Calculated properties

YIn3N4 in Cmmm, orthorhombic, ε_biax = -0.75% in the (100) plane by DFT-PBE => energy relative to the unstrained cell 1.659 meV/atom, mean in-plane stress, positive in tension -2.493 GPa
Ti2Mo2CN in Imm2, orthorhombic, ε_biax = +0.8% in the (100) plane by DFT-PBEsol => density of states within about 0.2 eV of the Fermi level 0.735 states/eV per atom, energy relative to the unstrained cell 2.359 meV/atom, mean in-plane stress, positive in tension 3.915 GPa
ordered Zr0.375Ti0.625Si in Pmm2, orthorhombic, at 2 gigapascals by vdW-DF => computed band gap 0.00 eV
IrCu in Cmmm by DFT-r2SCAN => lattice constant a 2.679 Å, lattice constant b 4.561 Å, lattice constant c 4.394 Å, density 15.82 g/cm³, mean distance to the nearest neighbour 2.573 Å
NiFe in Pm-3m, cubic by DFT-r2SCAN => net magnetic moment 1.93 μB per atom [lab value: Fe0.5Ni0.5 (alloy, Fm-3m): saturation moment per atom = 1.56 μB (single crystal, 300 K, disordered, volume magnetization)]
CrMnPt2Cd2 in Pm by DFT-r2SCAN => net magnetic moment 0.00 μB per atom
Ce4AuZnCu2 in Pmmm, orthorhombic, using the Ce4AuCdCu2 cell parameters by DFT-PBE => mean distance to the nearest neighbour 3.018 Å, mean distance from the Zn site to its 12 nearest neighbours 3.245 Å
GeSiN2O in Cm, +0.5% uniaxial strain along [100] by DFT-PBEsol => lattice constant a 5.674 Å, lattice constant b 9.130 Å, lattice constant c 5.006 Å, density 3.707 g/cm³, mean distance to the nearest neighbour 1.721 Å, shortest distance from N to its first shell of neighbours 1.724 Å
InAl3P2As2 in Pm by SevenNet-0 (machine-learned potential) => volume 23.3 Å³ per atom
alpha-tungstia in P4/nmm, tetragonal by DFT-r2SCAN (remark: doubtful) => mean electron effective mass 0.27 electron masses [lab value: WO3 (P21/c): electron mass = 0.9 m_e (298 K, approximate value)]
lead metastannate in P4mm, tetragonal by DFT-r2SCAN (remark: doubtful: it includes the strain energy of another functional's geometry) => energy relative to the Pm-3m structure -17.14 meV/atom
ordered W0.5Mo0.5O3 in P21, monoclinic, ε_biax = +2.4% in the (001) plane by DFT-r2SCAN => computed band gap 1.50 eV
thallium gallium selenide, isolated sheet by r2SCAN+D3(BJ) => computed smallest direct gap 1.184 eV
ScZnAlO4 in R3m, -3% biaxial strain in the (0001) plane, other dimensions held by PET-MAD-S 1.6 (machine-learned potential) => energy relative to the unstrained cell 27.19 meV/atom, mean in-plane stress, positive in tension -14.56 GPa
lead monoselenide, isolated sheet by DFT-PBEsol => lowest optical phonon at the zone centre (negative if imaginary) 142.3 cm⁻¹
kesterite copper zinc tin sulphide, -1% axial strain in the [001] direction by PET-OMat-S (machine-learned potential) => volume 20.3 Å³ per atom [lab value: unstrained Cu2ZnSnS4 (I-4): volume = 20.02 Å³/atom (293 K, diffraction)]
tantalum(IV) selenide, isolated sheet by DFT-PBE (remark: without LO-TO splitting) => highest zone-center phonon frequency 259 cm⁻¹
ordered Sn0.1Si0.9 in I-4m2, tetragonal by DFT-PBEsol => formation energy 0.06 eV per atom
TaNb2VO10 in Pm by RPBE (remark: doubtful: it includes the strain energy of another functional's geometry) => formation energy -2.44 eV per atom
Sr2CrN3 in P-1, triclinic by DFT-r2SCAN => volume 15.7 Å³ per atom [lab value: volume = 15.60 Å³/atom (173 K, diffraction)]
boron nitride in Fmm2, orthorhombic, -1% axial strain in the [001] direction by GFN1-xTB (tight binding) => lowest optical phonon at the zone centre (negative if imaginary) 630.8 cm⁻¹
Cu3Ni2 in P4/mmm, tetragonal by DFT-PBE => density 8.918 g/cm³, mean distance to the nearest neighbour 2.523 Å, lattice constant a 2.525 Å, lattice constant c 17.99 Å, mean distance from the Cu site to its 12 nearest neighbours 2.536 Å
ordered Sn0.5Ge0.5S in P4/mmm, tetragonal by DFT-PBEsol => volume 21.4 Å³ per atom
ordered Ta0.2Nb0.8N in P-6m2, hexagonal by DFT-PBEsol => lattice constant a 2.932 Å, lattice constant c 14.30 Å, density 9.710 g/cm³, mean distance to the nearest neighbour 2.214 Å
rutile HfO2 in P42/mnm by HSE06@PBE => computed smallest direct gap 5.912 eV [lab value: HfO2 (monoclinic, P21/c): smallest direct gap = 5.61 eV (powder, 300 K, diffuse reflectance)]
ordered PbS0.5Se0.5 in P4/nmm, tetragonal, ε_biax = +1.5% in the (001) plane by DFT-HSE06 => computed smallest direct gap 0.945 eV [lab value: unstrained PbS0.5Se0.5 (alloy, Fm-3m): band gap = 0.33 eV (300 K)]
LiCuS in P63/mmc, hexagonal, +3% biaxial strain in (0001), no Poisson relaxation by PBE+D3 => computed smallest direct gap 0.648 eV
CuBi in P63/mmc, +2.4% uniaxial strain along [1-100] by PET-MAD-S 1.6 (machine-learned potential) => energy relative to the unstrained cell 2.731 meV/atom, uniaxial stress, positive in tension 1.706 GPa
PbZnTe2, isolated sheet by DFT-PBE (remark: doubtful) => electron affinity 4.30 eV
ordered Al0.5InGa0.5O3 in R3, rhombohedral by DFT-PBE => density 6.254 g/cm³, mean distance to the nearest neighbour 1.995 Å, lattice constant a 5.282 Å, lattice constant c 13.92 Å, mean distance from the Al site to its 6 nearest neighbours 1.968 Å
Cd2ZnF6 in Immm, at 12 GPa by rev-vdW-DF2 => volume 11.4 Å³ per atom
wurtzite ZnO in P63mc, +2.4% uniaxial strain along [0001], other dimensions held by GW (G₀W₀@PBEsol) => computed band gap 1.75 eV [lab value: unstrained ZnO (wurtzite, P63mc): band gap = 3.2 eV]